compound	space group	theory	result	experimental value
Fe3Ni4As4	P4mm	r2SCAN	formation energy -0.14 eV per atom	-
NaAgC₂N₂	C2/m, No. 12	r2SCAN	volume 17.1 Å³ per atom	NaAgC2N2 (C2/c): volume 17.61 Å³/atom (diffraction)
Rh₆BaB₄	P6/mmm, No. 191	r2SCAN	net magnetic moment 0.00 μB per atom	-
USi₂B₂	P4/mmm, No. 123	r2SCAN	computed band gap 0.00 eV	-